Within r2SCAN meta-GGA, the zirconium nickel phosphide Zr4NiP (P4/mcc) is found to have a volume per atom of 19 Å³ per atom. the sodium gold sulfide Na3AuS2 (R-3c) was studied in DFT (PBE), where its volume per atom equals 24 Å³ per atom. As measured, Na3AuS2 (R-3c) has a volume of 23.31 Å³/atom (diffraction). Within r²SCAN+U, the barium cobalt oxide Ba2Co2O5 (P-1) is found to have a volume per atom of 15 Å³ per atom. Within r2SCAN meta-GGA, V3Os3Be2 (R32) is found to have a volume per atom of 12 Å³ per atom. the barium platinum antimonide BaPt2Sb2 (C2/m) was studied in r2SCAN meta-GGA, where its volume per atom equals 24 Å³ per atom. Within r²SCAN+rVV10, RhSeCl (P-3m1) is found to have a volume per atom of 20 Å³ per atom. Within r²SCANh, CoLiPO4 (Cmcm) is found to have a volume per atom of 10 Å³ per atom. Measurements on CoLiPO4 (Pnma) find a volume of 10.11 Å³/atom (300 K, diffraction). Within r2SCAN meta-GGA, BaPdHgPb2 (P4/nmm) is found to have a volume per atom of 29 Å³ per atom. Fe3Mn3SiP2 (P-62m) was studied in DFT (PBE), where its volume per atom equals 12 Å³ per atom. the lanthanum beryllium nickel oxide La2BeNiO6 (Fm-3m) was studied in r2SCAN meta-GGA, where its volume per atom equals 10 Å³ per atom. Within optB86b-vdW, the rubidium copper selenide RbCuSe (P63/mmc) is found to have a volume per atom of 26 Å³ per atom. Within r2SCAN meta-GGA, Si2BON3 (R-3c) is found to have a volume per atom of 12 Å³ per atom. Cd3Fe(SO4)4 (Pm) was studied in r2SCAN meta-GGA, where its volume per atom equals 12 Å³ per atom. the cesium niobium chloride Cs3Nb2Cl9 (P63/mmc) was studied in r²SCAN+rVV10, where its volume per atom equals 29 Å³ per atom. HgSc2S4 (Fd-3m) was studied in r²SCAN+rVV10, where its volume per atom equals 22 Å³ per atom. RbAgHgTe2 (I-4m2) was studied in r2SCAN meta-GGA, where its volume per atom equals 33 Å³ per atom. Within DFT (PBE), GdKGeSe4 (P21) is found to have a volume per atom of 31 Å³ per atom. rock-salt BiY was studied in r²SCAN+rVV10, where its volume per atom equals 31 Å³ per atom. CsLiPt intermetallic (P4/nmm) was studied in r2SCAN meta-GGA, where its volume per atom equals 27 Å³ per atom. Within r²SCAN+U, Li4Ge3O8 (P4132) (non-spin-polarized) is found to have a volume per atom of 9 Å³ per atom. Be2CO4 (I-42d) was studied in DFT (PBE), where its volume per atom equals 7 Å³ per atom. Within r2SCAN meta-GGA, CsCu4S4I (Cmmm) is found to have a volume per atom of 24 Å³ per atom. NaYNiRuO6 (P21) was studied in r²SCAN+U, where its volume per atom equals 11 Å³ per atom. the gadolinium rhodium beryllium silicide GdRh2BeSi (I4mm) was studied in r2SCAN meta-GGA, where its volume per atom equals 16 Å³ per atom.